Simulation summary

Within DFT-r2SCAN, L12 trinickel aluminide is found to have a mean atomic volume of 11.0 Å³ per atom.
Within r²SCAN+rVV10, Mg5CdAs4 (P3m1) is found to have a mean atomic volume of 21.2 Å³ per atom.
In the lab, Mg1 Sm1 Tl1 (P-62m) shows a volume of 25.92 Å³/atom (diffraction). Mg1 Sm1 Tl1 (P-62m, #189) was studied in DFT-r2SCAN, where its mean atomic volume equals 26.3 Å³ per atom.
Within DFT-HSE06, Cr3 F8 (P-1, #2) is found to have a mean atomic volume of 14.6 Å³ per atom.